{"compound": "FrCsMnF5", "space_group": "Pmmm", "method": "HSE06", "bulk modulus K [GPa]": 21}
{"compound": "Nb3W7", "space_group": "C2/m", "method": "PBEsol", "mean density of states in a window of roughly ±0.2 eV centred on E_F [states/eV per atom]": 0.442}
{"compound": "AlInMgO6Sn", "space_group": "R3", "method": "PBEsol", "remark": "doubtful", "reciprocal of the direction-averaged inverse hole effective mass [mₑ]": 1.700}
{"compound": "hafnium oxide", "space_group": "Pbcn", "system": "under uniaxial strain of +1.5% in the [001] direction", "method": "evGW@r2SCAN", "calculated bandgap [eV]": 7.19, "lab value": "unstrained HfO2 (phase not stated): band gap 5.8 eV (approximate)"}
{"compound": "MoNbSe6W", "space_group": "Cm", "method": "optB88-vdW", "remark": "doubtful: it includes the strain energy of another functional's geometry", "formation energy per atom [eV/atom]": -0.68}
{"compound": "IS2", "space_group": "C2/m", "method": "HSEsol", "calculated lowest direct band-gap energy E_dir [eV]": 1.457}
{"compound": "As2Cr2O5Sc2Sr3", "space_group": "I4/mmm", "method": "PBEsol", "formation energy per atom [eV/atom]": -2.31}
{"compound": "CdGa4Sb4Se", "space_group": "R3m", "system": "-1.6% biaxial strain in the (0001) plane", "method": "N12", "E_strained − E_unstrained [meV/atom]": 5.685, "mean in-plane normal stress in the tension-positive convention [GPa]": -1.875}
{"compound": "Fe7Mn3", "space_group": "P3m1", "method": "LDA", "remark": "doubtful: it includes the strain energy of another functional's geometry", "formation energy per atom [eV/atom]": -0.15}
{"compound": "CrMoN7Ti5", "space_group": "R3m", "method": "PBEsol+DMFT", "largest persistent d-electron local moment in the paramagnet [μ_B]": 2.039, "largest instantaneous d-electron local moment [μ_B]": 2.540}
{"compound": "Bi2LiNbO6", "space_group": "R3", "system": "ordering with R3 symmetry, 50% of pairs unlike", "method": "PET-MAD-S 1.6 (machine-learned potential)", "total energy with respect to the R3 configuration with 71% unlike-atom pairs [meV/atom]": 17.65}
{"compound": "CaLa2O6Si", "space_group": "R-3", "method": "N12", "cell volume per atom [Å³/atom]": 12.1}
{"compound": "Ag2AlAuSc4", "space_group": "R-3m", "method": "HSE06", "formation energy per atom [eV/atom]": -0.51}
{"compound": "rock-salt cadmium oxide", "system": "+2% biaxial strain parallel to (110)", "method": "PET-MAD-S 1.6 (machine-learned potential)", "cell volume per atom [Å³/atom]": 13.3, "lab value": "unstrained CdO (Fm-3m): volume 12.94 Å³/atom (diffraction)"}
{"compound": "Cs2H5In", "space_group": "P4/mmm", "system": "under uniaxial strain of +1% in the [110] direction", "method": "PBEsol", "calculated lowest direct band-gap energy E_dir [eV]": 1.945}
{"compound": "Bi2N2O2Si", "space_group": "P-3m1", "system": "at the lattice parameters of Bi2CN2O2", "method": "r2SCAN", "strong-absorption onset (α = 10 μm⁻¹) [eV]": 1.650, "reflectivity at 589 nm [%]": 26.27, "589 nm refractive index": 2.903, "k at 589 nm": 0.719, "193 nm refractive index": 2.106, "k at 193 nm": 1.792}